DFT results

We ran PBEsol on Mg2CdZn3O6 (P3m1) and found that its formation energy per atom is -1.76 eV/atom.
When PdNiSi2 (palladium nickel silicide) (Pmc21, No. 26) is calculated with r2SCAN, the theoretical E_gap is 0.00 eV.
When a NaCl-type indium(II) telluride(001) slab (slab thickness = 15.4 Å) is calculated with PBEsol (remark: doubtful), the specific surface energy is 0.30 J m⁻².
When a neutral Te vacancy in PtSeTe (P3m1) (27-atom cell, from the pure elements) is calculated with PBE+D3(BJ), the formation energy E_f is 2.54 eV.
We ran r2SCAN on an ordered Hf0.5Ti0.5O2(001) slab (C2/m, No. 12) (slab thickness = 14.4 Å) (remark: doubtful: it includes the strain energy of another functional's geometry) and found that its specific surface energy is 1.57 J m⁻².
We ran PBEsol on the (001) surface of FeB-type TiSi (Pnma) (7.4 Å film) and found that its specific surface energy is 2.70 J m⁻².
We ran HSE06 on a neutral Ge vacancy (site 2 of 2) in GeSi2N4 (Pm, No. 6) (28 atoms per supercell) and found that its theoretical largest gap near E_F is 2.310 eV, its theoretical energy gap between occupied and unoccupied states is 0.000 eV, its total magnetic moment per cell is 4 μ_B and its maximum local spin moment is 0.664 μ_B.
When a two-dimensional (2D) nanosheet of chromic bromide (CrBr3) (R-3, No. 148) (thickness 1 layer) is calculated with LDA, the E_vac − E_VBM is 6.30 eV.
We ran PBE+D3 on the (001) surface of aluminium orthophosphate (AlPO4) (P21, No. 4) (slab thickness = 4.5 Å) (remark: doubtful: it includes the strain energy of another functional's geometry) and found that its specific surface energy is 0.54 J m⁻².
We ran PBEsol on Mg incorporated on the In sublattice (next to 4 Ag, 2 Cu and 6 In) in intermetallic Ag3Cu3In2 (Pmm2, No. 25) (dopant: Mg, 25%) and found that its near-Fermi-level density of states (DOS, window half-width ≈ 0.4 eV) is 0.280 states/eV per atom.
When B20 MnSi (P213) is calculated with r2SCAN, the near-Fermi-level density of states (DOS, window half-width ≈ 0.2 eV) is 0.400 states/eV per atom, the DOS spin polarization near E_F is -3.34 % and the maximum local spin moment is 2.144 μ_B. Experiment gives it an ordered moment of 0.4 μB (cubic B20, for Mn, 0 K).
We ran PBE on Li incorporated on the Co sublattice in B2 SiCo (1 in every 16 substituted) and found that its substitutional energy is 1.01 eV.
We ran MACE-MPA-0 (machine-learned potential) on the (100) surface of LaRhGe3 (lanthanum rhodium germanide) (I4mm, No. 107) (slab thickness = 6.6 Å) and found that its specific surface energy is 0.92 J m⁻².
We ran PBE on CrSi2-type niobium digermanide and found that its average volume per atom is 16.4 Å³/atom.
We ran HSE03 on a sheet of graphite (C) (P63/mmc) (2 layers) (remark: doubtful) and found that its E_vac − E_F is 4.33 eV. In the lab, C (P63/mmc) shows a work function of 4.8 eV (film, 7 layers, Kelvin probe force microscopy in ultra-high vacuum).
When Ni5PtSi3 (Amm2) is calculated with MACE-MPA-0 (machine-learned potential) (remark: doubtful: it relaxed to a cell whose proportions differ from the given one's by over 8%), the average volume per atom is 12.0 Å³/atom.
When ordered Zn0.5Cd0.5Te (Pmc21, No. 26) is calculated with MACE-MPA-0 (machine-learned potential), the average volume per atom is 33.2 Å³/atom.
When Sb incorporated on the Nb sublattice in SnNbS2Se2 (P3m1, No. 156) (1 in every 4 substituted) is calculated with rev-vdW-DF2, the substitutional energy is 1.95 eV.
When a neutral Sb vacancy in aluminium antimonide (AlSb) (supercell size: 32 atoms, chemical potential limit: Sb-rich) is calculated with PBE, the formation energy E_f is 3.73 eV.
We ran LDA on a two-dimensional (2D) nanosheet of α-platinic oxide (P-3m1, No. 164) (4 monolayers) and found that its CBM depth below vacuum is 5.88 eV.
We ran PW91 on a neutral Sc vacancy (site 2 of 2) in GaInZn2Sc2O8 (Cm, No. 8) (28 atoms per supercell) and found that its theoretical largest gap near E_F is 1.825 eV and its theoretical energy gap between occupied and unoccupied states is 0.000 eV.
We ran PBEsol on a WSiC2(11-20) slab (P63mc, No. 186) (slab thickness = 4.6 Å) and found that its near-Fermi-level density of states (DOS, window half-width ≈ 0.2 eV) is 0.244 states/eV per atom.
When a two-dimensional (2D) nanosheet of silicon monophosphide (SiP) is calculated with revPBE, the E_vac − E_VBM is 5.67 eV.
When spinel magnesium indate (Fd-3m, No. 227) is calculated with PBEsol, the ω_max(Γ) of the simulation cell is 578.2 cm-1.
When a GaInAsSb(11-20) slab (P3m1, No. 156) (slab thickness = 4.4 Å) is calculated with PW91, the E_vac − E_VBM is 5.08 eV.
When a neutral Zn-on-Si antisite in zinc silicon nitride (ZnSiN2) (P3m1, No. 156) (36 atoms per supercell) is calculated with PBE, the greatest distance moved by any host atom is 0.248 Å.
We ran LDA on CsSc3Au2Te6 (cesium scandium gold telluride) (C2/m, No. 12) and found that its minimum interatomic distance is 2.699 Å.
When a two-dimensional (2D) nanosheet of HfZr2TiS8 (hafnium zirconium titanium sulfide) is calculated with r2SCAN, the enthalpy of mixing from the two-dimensional end members Hf3TiS8 and Zr3TiS8 of the same structure type is 0.106 meV atom⁻¹.
We ran PBE on Na substituting for Ca in Ca2Ge (I4/mmm) (under +1.5% of biaxial strain in the (001) plane, 1 in 16) and found that its cell length a is 5.174 Å, its c is 7.155 Å, its ⟨d_NN⟩ (dopant site, 4-fold coordination) is 3.202 Å and its ΔV_atom/V_atom is -0.401 %.
We ran PBE on the (010) surface of TaWMo (Fmm2) (9.2 Å film) and found that its E_vac − E_F is 4.64 eV.
When B substituting for Ge in Si4GeC3 (P-43m) (1 in 4) is calculated with PBEsol, the cell length a is 4.606 Å, the ⟨d_NN⟩ (dopant site, 4-fold coordination) is 1.920 Å and the ΔV_atom/V_atom is -3.778 %.
When AlGaAsSb (P3m1, No. 156) is calculated with HSE06, the theoretical lowest direct bandgap is 1.090 eV.